Simulation summary

trigonal InGaN2 in No. 156 by CHGNet 0.3.0 (machine-learned potential) → elastic stiffness constant C44 35.00 GPa, Hill-averaged Poisson ratio 0.355, estimated Vickers hardness (empirical correlation) 6.137 GPa, longitudinal acoustic velocity (polycrystalline average) 5.321 km/s, polycrystalline transverse sound velocity 2.522 km/s, ΘD (elastic) 352.1 K
rhombohedral LiTaO3 in No. 167, at 12 GPa by PET-MAD-S 1.6 (machine-learned potential) → cell volume per atom 10 A^3/atom; vs expt.: LiTaO3 (R3c) at ambient pressure: volume 10.56 Å³/atom (diffraction)
tetragonal Ca2ZrTiO6 in No. 123 by rigid-ion Morse (force field) → modulus of rigidity (Hill average) 101.4 GPa, aggregate Young's modulus Y (VRH) 256.2 GPa, elastic stiffness constant C11 372.3 GPa, elastic stiffness constant C12 80.07 GPa, elastic stiffness constant C13 87.51 GPa, elastic stiffness constant C33 370.4 GPa
rhombohedral Zr5C2P3 in No. 166 by MACE-MPA-0 (machine-learned potential) → cell volume per atom 16 A^3/atom
WTiO4 in Cmmm, +1% biaxial strain in the (010) plane by GGA-PBE → cell volume per atom 11 A^3/atom
rhombohedral CuAlTi2O6 in No. 146, biaxial ε∥ = +1.2%, (0001) plane by GGA-PBEsol → cell volume per atom 10 A^3/atom
orthorhombic As3Fe2AlO9 in No. 65 by GGA-PBEsol → cell volume per atom 10 A^3/atom
trigonal LiZnAlF6 in No. 149 by PW91 → cell volume per atom 10 A^3/atom
orthorhombic YReOs2Si2 in No. 65, at 4.5 GPa by GGA-PBE → lattice parameter a 5.529 angstrom, unit cell dimension b 9.188 angstrom, cell length c 3.823 angstrom, theoretical density 12.17 g/cm³, mean nearest-neighbor separation 2.557 angstrom, shortest Os–neighbor distance in the first coordination shell 2.463 angstrom
Al2PAs in P-4m2 by GGA-PBE → bulk elastic modulus 75 GPa
CoNiGeSi in Pmc21 by GGA-PBE → density of states within about 0.2 eV of the Fermi energy 0.349 states/eV per atom
hexagonal PBr3 in No. 173 by r2SCAN+D3(BJ) → elastic stiffness constant C13 6.00 GPa, elastic stiffness constant C33 9.47 GPa, elastic stiffness constant C44 4.45 GPa, Hill-averaged Poisson ratio 0.278
cubic Hg2Re2O7 in No. 227 by PET-OMat-S (machine-learned potential) → cell volume per atom 13 A^3/atom
trigonal YSc2N3 in No. 164 by PET-MAD-S 1.6 (machine-learned potential) → formation enthalpy -2.1 eV atom⁻¹
ZrSSe, sheet by HSE06@PBE (remark: doubtful) → electron affinity 4.7 eV
tetragonal BaPd2Bi2 in No. 123 by PET-OMat-S (machine-learned potential) (remark: without LO-TO splitting) → highest phonon wavenumber at q = 0 (without LO–TO splitting) 153 cm⁻¹